Computed values

Compound & Symmetry & System & Functional & Remark & Magnetization M [Bohr magnetons per atom] & experiment \\
\hline
KCuCoF5 & Imma & - & r2SCAN & - & 0.40 & - \\
Y$_{2}$Ni$_{2}$In & P4/mbm & - & PBE & - & 0.00 & - \\
Ba$_{2}$NdSbO$_{6}$ & R$\bar{3}$ & ε_[0001] = -2.4%, uniaxial & r2SCAN+D3(BJ) & 4f moments left out & 0.00 & - \\
trimanganese silicide & Pm$\bar{3}$m & - & PBEsol & - & 1.20 & - \\
Co$_{3}$Fe & C2/m & - & LDA & - & 1.81 & - \\
MnZnSe2 & R3m & - & PBE & not the ground state & 1.25 & - \\
FePd & Pm-3m & at 3 GPa & LDA & not the ground state & 1.65 & Fe0.5Pd0.5 (alloy, Fm-3m) at ambient pressure: saturation moment per atom 1.586 μB \\
TiV$_{2}$NbO$_{8}$ & Pm & - & PBE & - & 0.23 & - \\
LaFeS$_{3}$ & R3m & - & PBE & - & 0.00 & - \\
SnRuPb$_{2}$O$_{6}$ & No. 123 & - & PBEsol & - & 0.12 & - \\
high-temperature V3O5 & C2/c & -1% biaxial strain in the (001) plane & LDA & - & 0.56 & - \\
manganese nickel nitride & P4/mmm & ε_[110] = +1%, uniaxial & PBE & - & 0.94 & - \\
WNb$_{2}$CrN$_{4}$ & P$\bar{3}$m1 & - & PBE & not the ground state & 0.14 & - \\
InSbNi$_{2}$O$_{6}$ & R3 & +2% isotropic strain within the (0001) plane & HSEsol & - & 0.00 & - \\
Cd2CrO4 & I4/mmm & - & revPBE+U & - & 0.29 & - \\
La$_{8}$Rh$_{2}$Co$_{3}$ & Pm$\bar{3}$m & - & PBE & - & 0.00 & - \\